## InAl5As3Sb3 (P3m1, no. 156)
DFT (r2SCAN) results
remark: without LO-TO splitting
highest optical phonon frequency at Γ: 372 cm^-1

## double perovskite barium magnesium tungstate
DFT (PBEsol) results
remark: without LO-TO splitting
highest optical phonon frequency at Γ: 806 cm^-1
measured: highest zone-centre phonon 812 cm⁻¹ (powder, Raman)

## TiNbPd2 (P4/mmm)
MACE-MPA-0 (machine-learned potential) results
remark: without LO-TO splitting
highest optical phonon frequency at Γ: 225 cm^-1

## Zn2PBr (I-42d, no. 122), -0.5% [001] uniaxial strain
DFT (PBEsol) results
remark: without LO-TO splitting
highest optical phonon frequency at Γ: 409 cm^-1